DFT results

| crystal | symmetry | system | method | remark | result | experiment |
|---|---|---|---|---|---|---|
| Ti2ZrHfSe8 | Amm2, No. 38 | - | DFT (PBE) | - | formation energy -0.89 eV/atom | - |
| Zr2O3S | Pmm2, No. 25 | - | DFT (PBE) | - | longest distance from S to its first shell of neighbours 2.771 Å | - |
| Zn2ScAl3O8 | Cm | - | MACE-MPA-0+D3(BJ) (machine-learned potential) | without LO-TO splitting | highest zone-center phonon frequency 717 cm-1 | - |
| SnPbAs2 | R3m, No. 160 | - | PBE+D3(BJ) | - | volume 33.7 Å³/atom | - |
| Ga7P6As | Imm2, No. 44 | - | MACE-MPA-0 (machine-learned potential) | - | volume 21.2 Å³/atom | - |
| AlGaN2 | P3m1, No. 156 | using the InAlN2 cell parameters | GW (G₀W₀@PBE) | - | theoretical band gap 2.26 eV | - |
| KScTi2O6 | Amm2 | - | DFT (PBE) | - | hole mass (harmonic mean over directions) 1.721 m_e | - |
| Ni4SiGe3 | Pmn2_1, No. 31 | - | WC | doubtful: it includes the strain energy of another functional's geometry | formation energy -0.41 eV/atom | - |
| HfO2 | Pca2_1, No. 29 | -2.4% uniaxial deformation along [010] | vdW-DF | - | volume 11.6 Å³/atom | unstrained HfO2 (P21/c): volume = 11.53 Å³/atom (diffraction) |
| Zn2Cd3Se5 | R3m, No. 160 | - | r2SCAN meta-GGA | - | hole mass (harmonic mean over directions) 0.285 m_e | - |
| ZrAl2PbO6 | R32, No. 155 | - | TPSS | - | formation energy -2.68 eV/atom | - |
| Zr3HfS8 | R-3m, No. 166 | - | MACE-MPA-0 (machine-learned potential) | - | formation energy -1.34 eV/atom | - |